r2SCAN gives CoRuP2 [P21/m] a lattice parameter along the a axis of 5.194 Å, a unit cell dimension b of 3.329 Å and a unit-cell edge length c of 5.798 Å.
r2SCAN gives CdZn4STe4 [Cm] a lattice parameter along the a axis of 7.412 Å, a unit cell dimension b of 4.287 Å, a unit-cell edge length c of 17.76 Å, a density of 5.447 g cm⁻³, an average nearest-neighbor distance of 2.575 Å and an average distance from Cd to its 4 nearest neighbors of 2.770 Å.
r2SCAN gives Ge substituting for Ga (site 2 of 3) in InGa3Sb4 [Pm] (1 in 12) a lattice parameter along the a axis of 7.234 Å, a unit cell dimension b of 4.419 Å, a unit-cell edge length c of 7.677 Å, an average nearest-neighbor distance at the 4-coordinate dopant site of 2.726 Å and a volumetric strain based on volume per atom of 0.979 %.
r2SCAN+D3(BJ) gives a Te-on-S substitution in monoclinic AgAuS [No. 11] (substituted fraction x = 1/12) a lattice parameter along the a axis of 4.148 Å, a unit cell dimension b of 5.945 Å, a unit-cell edge length c of 5.738 Å, an average nearest-neighbor distance at the 4-coordinate dopant site of 2.657 Å and a volumetric strain based on volume per atom of 2.344 %.
r2SCAN predicts that a Sc-on-La substitution in anti-ThCr2Si2-type La2BiO2 (substituted fraction x = 1/10) has a lattice parameter along the a axis of 4.038 Å, a unit-cell edge length c of 14.16 Å, an average nearest-neighbor distance at the 4-coordinate dopant site of 2.075 Å and a volumetric strain based on volume per atom of -2.424 %.
r2SCAN gives BaSrRhO3 [C2/m] a lattice parameter along the a axis of 13.72 Å, a unit cell dimension b of 3.861 Å, a unit-cell edge length c of 7.582 Å, a density of 6.464 g cm⁻³, an average nearest-neighbor distance of 2.195 Å and a cell angle beta (conventional cell) of 105.9 degrees.
HSE06 predicts that monoclinic Sr5N2S2 [No. 12] has a lattice parameter along the a axis of 13.95 Å, a unit cell dimension b of 4.900 Å, a unit-cell edge length c of 8.067 Å, a density of 3.902 g cm⁻³, an average nearest-neighbor distance of 2.645 Å and a cell angle beta (conventional cell) of 125.1 degrees.
r2SCAN gives a Si-on-Se substitution (next to 2 Cu and 2 Ge) in orthorhombic copper germanium selenide [No. 44] (substituted fraction x = 1/15) a lattice parameter along the a axis of 3.930 Å, a unit cell dimension b of 11.63 Å, a unit-cell edge length c of 5.612 Å, an average nearest-neighbor distance at the 4-coordinate dopant site of 2.357 Å and a volumetric strain based on volume per atom of -0.871 %.
r2SCAN+rVV10 predicts that orthorhombic SnSCNF [No. 62] has a lattice parameter along the a axis of 7.603 Å, a unit cell dimension b of 4.291 Å, a unit-cell edge length c of 11.81 Å, a density of 3.374 g cm⁻³, an average nearest-neighbor distance of 1.680 Å and a mean shortest distance from S to any other atom of 1.611 Å. Experimentally, it has a = 7.594, b = 4.303, c = 11.946 Å (single crystal, 100 K, single-crystal X-ray diffraction, on the paper's own axes).
PBEsol gives orthorhombic DyPtGa [No. 62] a lattice parameter along the a axis of 6.810 Å, a unit cell dimension b of 4.378 Å, a unit-cell edge length c of 7.636 Å, a density of 12.46 g cm⁻³, an average nearest-neighbor distance of 2.683 Å and a minimum atomic pair distance r_min of 2.583 Å.
r2SCAN+D3(BJ) predicts that a Sn-on-Nb substitution in monoclinic NbOBrI2 [No. 5] (Sn doping level: 25%) has a lattice parameter along the a axis of 14.59 Å, a unit cell dimension b of 3.868 Å, a unit-cell edge length c of 12.33 Å, an average nearest-neighbor distance at the 2-coordinate dopant site of 2.018 Å and a volumetric strain based on volume per atom of 0.862 %.
r2SCAN+rVV10 predicts that trigonal Mo2SSe2Te [No. 156] has a lattice parameter along the a axis of 3.329 Å and a unit-cell edge length c of 13.18 Å.